Computed values

Co1 Os1 V2 (P4/mmm) by r²SCAN => V/N 12.9 A^3/atom
Cs2AuMnBr6 (I4/mmm) by HSE => V/N 35.8 A^3/atom
Pb4 S1 Se1 Te2 (I4/mmm) by GFN1-xTB (tight binding) => V/N 27.5 A^3/atom
I6 Sn1 Sr2 (C2/m) by rVV10 => V/N 44.0 A^3/atom
Cu2 Sr2 Zn1 (Immm) by PET-OMat-S (machine-learned potential) => V/N 25.4 A^3/atom
Al1 Ga1 Rh2 Ta2 (Amm2) by HSE => V/N 15.1 A^3/atom
B2 Ba2 Co1 O6 (C2/m) by MACE-MPA-0 (machine-learned potential) (remark: not the ground state) => V/N 13.7 A^3/atom
F18 Os1 Ru2 Zn3 (P3) by GGA-PBEsol => V/N 12.9 A^3/atom
Ba1 Ga1 O5 Ta1 (C2/c) by r²SCAN => V/N 14.5 A^3/atom
body-centered cubic Ta by LAK => V/N 19.0 A^3/atom [observed: volume 18.01 Å³/atom (diffraction)]
Na1 O1 (P-6m2) by r²SCAN => V/N 12.4 A^3/atom [observed: Na1 O1 (P-62m): volume 12.48 Å³/atom (diffraction)]
Be1 Cd2 Hg1 Te4 (I-42m) by GGA-PBEsol => V/N 30.7 A^3/atom
Al1 As1 Ga2 Te3 (Cm) by GGA-PBEsol => V/N 28.1 A^3/atom
Ru1 Zr1 (Cmcm) by r²SCAN => V/N 17.6 A^3/atom [observed: Ru1 Zr1 (Pm-3m): volume 17.21 Å³/atom (diffraction)]
Cu8Al3 (C2/m) by PET-OMat-S (machine-learned potential) => V/N 12.4 A^3/atom
Sr2Ag2ZrSe4S (Cm) by GGA-PBEsol => V/N 24.0 A^3/atom